[DFT (PBEsol)] ordered W0.5Mo0.5O2 in #187, biaxially strained by -3% in the (0001) plane, cell otherwise fixed: me* = 0.67 m_e
[r²SCAN+D3(BJ)] CrO3 in #40, +2% [100] uniaxial strain (remark: doubtful): me* = 5.01 m_e
[DFT (PBE)] WGe2 in I4/mmm: near-Fermi-level density of states (DOS, window half-width ≈ 0.2 eV) = 0.311 states/eV per atom, average Fermi velocity = 4.661 10⁵ m/s
[DFT (r2SCAN)] IrPt2PdSi4 in Pm, +2% biaxial strain in the (001) plane: longest center-to-vertex distance in the Pd coordination polyhedron = 2.934 Å, strain component in the direction normal to (001) = -1.699 %
[DFT (PBEsol)] ordered In0.75Ga0.25P in #38 (remark: without LO-TO splitting): maximum zone-center phonon frequency (no LO-TO splitting) = 339 cm-1
[DFT (PBEsol)] CoO in #131: lowest zone-center optical phonon frequency (negative if imaginary) = 199.7 cm-1
[DFT (PBE)] NbNiSi in F-43m, -2.25% biaxial strain in the (111) plane: near-Fermi-level density of states (DOS, window half-width ≈ 0.2 eV) = 0.936 states/eV per atom, average Fermi velocity = 3.075 10⁵ m/s, strain energy Es = 13.79 meV atom⁻¹, average in-plane stress (tensile positive) = -6.347 GPa
[RPBE] ordered ScGa0.5Al0.5O3 in #146: me* = 0.56 m_e
[DFT (LDA)] Br3I3Rb2S in #160, under +3% shear between [0001] and [1-100]: computed band-gap energy = 0.41 eV
[DFT (r2SCAN)] anatase O2Ti in #141, -1.5% equibiaxial strain in (001): strain energy Es = 4.761 meV atom⁻¹, average in-plane stress (tensile positive) = -4.410 GPa
[MACE-MPA-0 (machine-learned potential)] CuO2Zn in #160: V/N = 12.1 Å³ per atom
[DFT (PBE)] CoNiO2 in #10, +2.4% equibiaxial strain in (100): cell length a = 2.960 Å, lattice constant b = 2.965 Å, c-axis lattice parameter = 4.355 Å, crystal density = 6.498 g cm⁻³, mean nearest-neighbour distance = 2.095 Å, minimum first-shell coordination distance d_min of Co = 2.095 Å
[DFT (PBEsol)] AlInO6Zn3 in #160, -3.6% [1-100] uniaxial strain: V/N = 11.4 Å³ per atom
[DFT (PBEsol)] cristobalite-type BO4P, in the BAsO4 lattice: GH = 59.10 GPa, VRH-averaged elastic modulus E = 123.0 GPa, elastic tensor component C11 = 135.8 GPa, elastic tensor component C12 = -48.96 GPa, elastic tensor component C13 = 26.78 GPa
[PET-OMAD-S (machine-learned potential)] Ag2AuLu4Ru in #166: bulk modulus = 96 GPa
[DFT (PBE)] TaW in #65, -1.2% equibiaxial strain in (100): V/N = 16.8 Å³ per atom
[DFT (PBE)] In3Ag5O4 in Cmmm: V/N = 17.7 Å³ per atom
[PBE+D3(BJ)] AsF5 in #87, at a pressure of 2 GPa: V/N = 12.2 Å³ per atom [expt.: AsF5 (P63/mmc) at ambient pressure: volume = 15.42 Å³/atom (diffraction)]
[DFT (PBEsol)] In4AlSb5 in Imm2, +3.38% shear strain between [100] and [001]: strain energy Es = 3.292 meV atom⁻¹, tangential stress = 0.951 GPa
[PBE+U] Bi2Mn2O9Rh2 in #55: formation energy from the elements = -1.41 eV per atom
[DFT (r2SCAN)] YScAl4N6 in Cm, on the lattice of YScGa4N6: mean nearest-neighbour distance = 1.977 Å, ⟨dNN⟩ (Al site, 4-fold coordination) = 1.936 Å
[PET-MAD-S 1.6 (machine-learned potential)] Al5Co2 in #194, biaxially strained by +2.4% in the (0001) plane, cell otherwise fixed: strain energy Es = 13.73 meV atom⁻¹, average in-plane stress (tensile positive) = 6.480 GPa
[hybrid DFT (HSE06)] Ba3Hf2O7 in #139, at a pressure of 1.5 GPa: computed band-gap energy = 5.17 eV
[DFT (r2SCAN)] AlLa2O6Sc in #123, at a pressure of 6 GPa: computed band-gap energy = 3.41 eV
[DFT (PBE)] NbRu2Ti in #123: lowest zone-center optical phonon frequency (negative if imaginary) = 135.0 cm-1
[DFT (LDA)] ordered InTe0.5S0.5 in #40: formation energy from the elements = -0.35 eV per atom
[SevenNet-0 (machine-learned potential)] CoFeMn2Ti2V2 in #99, -1% [001] uniaxial strain: strain energy Es = 0.725 meV atom⁻¹, uniaxial tensile stress (negative in compression) = -1.912 GPa
[PET-MAD-S 1.6 (machine-learned potential)] AlGa2N4Y in #6: bulk modulus = 166 GPa
[DFT (r2SCAN)] ilmenite MgO3Sn: GH = 84.71 GPa, VRH-averaged elastic modulus E = 216.0 GPa, elastic tensor component C11 = 307.7 GPa, elastic tensor component C12 = 129.0 GPa, elastic tensor component C13 = 84.85 GPa
[DFT (LDA)] ZrIr4In in F-43m: near-Fermi-level density of states (DOS, window half-width ≈ 0.2 eV) = 0.776 states/eV per atom
[Stillinger-Weber (force field)] ordered CdS0.5Se0.375Te0.125 in #156: elastic tensor component C44 = 30.88 GPa, isotropic Poisson ratio (VRH) = 0.252, polycrystalline longitudinal sound velocity = 4.310 km/s, vt (polycrystal) = 2.483 km/s, Debye temperature ΘD from the average sound velocity = 273.9 K
[DFT (PBEsol)] AsPd2SbSr in #107: formation energy from the elements = -0.77 eV per atom